Computed values

We ran HSE06 on CaAsH (space group #160) and found that its hole conductivity effective mass (directional harmonic mean) is 0.263 m0.

We ran r2SCAN+D3(BJ) on GaBiSe (space group #12) and found that its E_f is -0.4 eV/atom.

We ran HSE06+D3(BJ) on Nb₂S (space group #129) and found that its atomic volume is 16 Å^3/atom.

Experimentally, GeO2 (P42/mnm) has a band gap of 4.68 eV (rutile). When argutite (germania) is calculated with sX-LDA, the calculated band gap Eg is 3.6 eV.

We ran rVV10 on a freestanding sheet of nickel(II) telluride (two layers, turned 180°, Te over a deeper Te) and found that its calculated band gap Eg is 0.0 eV.

When Co₂CuSn (space group #38) is calculated with SOGGA (remark: doubtful: it includes the strain energy of another functional's geometry), the E_f is 0.0 eV/atom.

Experiment gives MoP (hexagonal, P-6m2) a density of 7.34 g/cm³ (298 K). We ran r2SCAN on molybdenum phosphide (space group #62) and found that its lattice constant a is 5.719 angstrom, its unit-cell edge length b is 3.252 angstrom, its c is 6.246 angstrom, its D_calc is 7.257 g cm⁻³, its average nearest-neighbour interatomic distance is 2.455 angstrom and its average distance d_avg from P to the 8 nearest atoms is 2.577 angstrom.

When MoPdPt (space group #65) (1 + 1 superlattice) is calculated with HSE06, the bulk elastic modulus is 250 GPa.

Experiment gives CsSbS2 (P21/c) a volume of 32.64 Å³/atom (diffraction). When CsSbS₂ (space group #160) is calculated with PET-OMAD-S (machine-learned potential), the atomic volume is 28 Å^3/atom.

We ran PBEsol on YGaGe (space group #13) (2 + 2 superlattice) and found that its atomic volume is 21 Å^3/atom.

We ran TM on Ti₄IrCu (space group #123) (remark: doubtful: it includes the strain energy of another functional's geometry) and found that its E_f is -0.4 eV/atom.

We ran r2SCAN+D3(BJ) on Sc₄AuAg₂Cd (space group #166) and found that its mean density of states in a window of roughly ±0.4 eV centred on EF is 0.785 states/eV per atom.

When Mg₂GeSiN₄ (space group #82) is calculated with r2SCAN, the atomic volume is 11 Å^3/atom.

We ran SevenNet-l3i5 (machine-learned potential) on Sc₄ZrTiO₂ (space group #164) (2 + 2 superlattice) (remark: doubtful: it relaxed to a cell whose proportions differ from the given one's by over 8%) and found that its atomic volume is 16 Å^3/atom.

We ran LDA on MnFeNi₄Ga₂ (space group #123) and found that its magnetic moment is 0.9 Bohr magnetons per atom.

We ran mTASK on InBAl₄P₂Sb₄ (space group #25) (1 + 1 superlattice) (remark: doubtful: the gap is so narrow that the bands may be inverted) and found that its hole conductivity effective mass (directional harmonic mean) is 0.302 m0.

We ran LDA (VWN) on MoWFe₂Pt₄ (space group #123) (1 + 1 superlattice) and found that its magnetic moment is 0.8 Bohr magnetons per atom.

When HfZrCu₂Ga₂ (space group #164) (1 + 1 superlattice) is calculated with r2SCAN, the atomic volume is 16 Å^3/atom.

When MnCoGe (space group #194) is calculated with HSE06 (remark: doubtful: it includes the strain energy of another functional's geometry), the E_f is -0.1 eV/atom.

When LaCoGa₂Bi (space group #123) is calculated with PBEsol, the E_f is -0.4 eV/atom.

When NbW₃ (space group #71) is calculated with HSE06, the atomic volume is 16 Å^3/atom.

We ran r2SCAN on D022 titanium trialuminide and found that its mean density of states in a window of roughly ±0.4 eV centred on EF is 0.426 states/eV per atom.

When PrSCl (space group #129) is calculated with r2SCAN, the maximum local spin moment is 1.870 Bohr magnetons.

When BaCaZn₂Bi₂H₂ (space group #6) (1 + 1 superlattice) is calculated with PBEsol, the me* is 0.04 m0.